When RbCoF3 in Pm-3m is calculated with RPBE (remark: doubtful), the density of states within about 0.4 eV of the Fermi level is 0.770 states/eV per atom.
We ran PET-OMat-S (machine-learned potential) on RuCoNi2Si8 in P2/m, no. 10 (-2% biaxial strain in the (001) plane) and found that its volume is 13.5 Å³ per atom.
Experimentally, K2AgF4 (Cmce) has a volume of 17.95 Å³/atom (200 K, diffraction). When potassium tetrafluoroargentate(II) in Cmmm, no. 65 is calculated with DFT-PBE, the volume is 19.7 Å³ per atom.
We ran DFT-PBE on GeCSi10 in Cm, no. 8 (+1.12% shear strain between [010] and [001]) and found that its mean distance to the nearest neighbour is 2.219 Å, its shortest distance from Ge to its first shell of neighbours is 2.210 Å and its longest distance from Ge to its first shell of neighbours is 2.454 Å.